DFT results

As measured, unstrained CaO3Sn (R-3) has a = 5.487, c = 15.287 Å (diffraction). As measured, unstrained CaO3Sn (perovskite type, Pnma) has a density of 5.572 g/cm³ (X-ray cell volume). According to DFT (PBEsol), ilmenite-type CaO3Sn (-0.5% uniaxial strain parallel to [0001]) has a cell length a of 5.518 Å, a lattice parameter c of 15.18 Å, a density ρ of 5.149 g/cm3, a mean nearest-neighbor separation of 2.107 Å, a minimum distance from O to its nearest neighbors of 2.063 Å and a largest O–ligand distance in the first coordination shell of 2.440 Å. According to r²SCAN+D3(BJ), GaInSe2 in P3m1 (biaxially strained by +1.5% in the (0001) plane) has a cell length a of 3.938 Å, a lattice parameter c of 32.85 Å, a density ρ of 5.156 g/cm3, a mean nearest-neighbor separation of 2.559 Å, a minimum distance from Se to its nearest neighbors of 2.513 Å and a largest Se–ligand distance in the first coordination shell of 2.626 Å.